With HSE06+D3(BJ), we obtain for SiCl₃Br [Pmn2₁, no. 31] a computed smallest direct gap of 6.433 eV.
With DFT (PBEsol), we obtain for ordered Mg₀.₆Zn₀.₄Te [I4̄m2, no. 119] (lattice parameters set to Cd₃Zn₂Te₅ values) a computed smallest direct gap of 1.607 eV.
Calculations on Sn3Ge2S10 [P-3m1] (-1.6% biaxial strain in the (0001) plane) with DSH yield a computed smallest direct gap of 2.181 eV.
Calculations on BeCdGeS3O [P1] (-1% biaxial strain in the (010) plane) with DD-RSH-CAM yield a computed smallest direct gap of 3.725 eV.
Calculations on CuPS3 [P42/mnm] (+2.4% uniaxial strain along [001]) with r2SCAN meta-GGA yield a computed smallest direct gap of 1.474 eV. Experimentally, unstrained CuPS3 (P42/mnm) has a band gap of 2.2 eV (298 K, UV-vis diffuse reflectance).
With HSE12s, we obtain for BeHg3Se2Te2 [Pmm2] a computed smallest direct gap of 0.327 eV.
Calculations on Mg3BAsO3 [P63/mmc] with DFT-LDA yield a computed smallest direct gap of 0.734 eV.
Calculations on MgZnO2 [R-3m] (+1.6% uniaxial strain along [0001]) with LAK yield a computed smallest direct gap of 3.118 eV. Experiment gives MgZnO2 (alloy, P63mc) a band gap of 4.5 eV (film).
With HSE06 hybrid DFT, we obtain for CdHg2Zn3S6 [Pmm2] (on the lattice of CdHg2Zn3Se6) a computed smallest direct gap of 1.445 eV.
With HSE06 hybrid DFT, we obtain for Mg₃AsBr₃ [Pm, no. 6] a computed smallest direct gap of 2.422 eV.
With DD-RSH-CAM+SOC, we obtain for LaCuOS [P4/nmm, no. 129] a computed smallest direct gap of 3.694 eV. Measurements on LaCuOS (P4/nmm) find an optical gap of 3.14 eV (tetragonal, direct).
With DD-r²SCANH, we obtain for TiO₂-II (-1% (001) biaxial strain) a computed smallest direct gap of 4.363 eV. As measured, unstrained TiO2 (anatase, I41/amd) has a smallest direct gap of 3.5 eV.
Calculations on Ba₃Al₂MoO₉ [P3̄m1, no. 164] with HSE06 hybrid DFT yield a computed smallest direct gap of 3.330 eV.
Calculations on K₂CaIBr₃ [Cm, no. 8] (+3% strain applied along the [010] axis) with DD-RSH-CAM yield a computed smallest direct gap of 6.304 eV.
With rev-vdW-DF2, we obtain for Sr₄PbS₅ [I4/m, no. 87] a computed smallest direct gap of 2.483 eV.
With HSE06 hybrid DFT, we obtain for NaHClBr [Cm] (+0.75% biaxial strain in the (100) plane) a computed smallest direct gap of 5.739 eV.
With HSE06 hybrid DFT, we obtain for ordered In₀.₈Al₀.₂As₀.₂Sb₀.₈ [R3m, no. 160] a computed smallest direct gap of 0.167 eV.
Calculations on LiN₃ [I4/mcm, no. 140] with HSE06 hybrid DFT yield a computed smallest direct gap of 4.735 eV and a hole mass (harmonic mean over directions) of 1.212 m_e.
With DD-RSH-CAM, we obtain for ordered Mg₀.₇₅Zn₀.₂₅O [P4/nmm, no. 129] (-1.5% (001) biaxial strain) a computed smallest direct gap of 7.072 eV.
With GW (G0W0 from HSE06), we obtain for ordered Mg₀.₅Cd₀.₂₅Zn₀.₂₅Te [Pmm2, no. 25] a computed smallest direct gap of 2.861 eV.
With HSE06 hybrid DFT, we obtain for RbAlC₂O₆ [R3̄, no. 148] a computed smallest direct gap of 7.005 eV, a shear modulus (Hill average) of 35.92 GPa, a Young's modulus (Hill average) of 90.68 GPa, an elastic constant C11 of 184.8 GPa, an elastic constant C12 of 32.05 GPa and an elastic constant C13 of 35.73 GPa.
With LDA (VWN), we obtain for MgSc2O4 [R3m] (on the lattice of MgGa2O4) a computed smallest direct gap of 4.001 eV.
Calculations on ZrSiC₂ [P3m1, no. 156] (+2.4% (0001) biaxial strain) with r²SCAN0 yield a computed smallest direct gap of 2.423 eV.
Calculations on BaTiNb₂O₈ [P3̄m1, no. 164] (-1.5% strain applied along the [112̄0] axis) with HSE06 hybrid DFT yield a computed smallest direct gap of 4.526 eV.
Calculations on ordered AlP₀.₄As₀.₂Sb₀.₄ [I4̄m2, no. 119] with r2SCAN meta-GGA yield a computed smallest direct gap of 1.133 eV.
With r2SCAN meta-GGA, we obtain for cubic perovskite AgZnF₃ (lattice parameters set to KZnF₃ values) a computed smallest direct gap of 2.864 eV.
With r2SCAN meta-GGA, we obtain for Mg4ZnSSeTe3 [Cm] a computed smallest direct gap of 2.122 eV.
Calculations on CaMgGe [P6₃/mmc, no. 194] (lattice parameters set to CaZnGe values) with HISS (remark: doubtful) yield a computed smallest direct gap of 0.720 eV.
Calculations on Cu2CdTiS2Se2 [Fmm2] (on the lattice of Cu2ZnTiS2Se2) with HSE06 hybrid DFT yield a computed smallest direct gap of 1.770 eV.
With r²SCAN+D4, we obtain for CaAl2Te4 [P4/nbm] a computed smallest direct gap of 1.826 eV.
With M08-HX, we obtain for ordered Cd₀.₂Zn₀.₈Se₀.₈Te₀.₂ [R3m, no. 160] a computed smallest direct gap of 3.191 eV.
Calculations on Y2O2Te [I4/mmm] (at 2.5 GPa) with DD-RSH-CAM yield a computed smallest direct gap of 3.346 eV.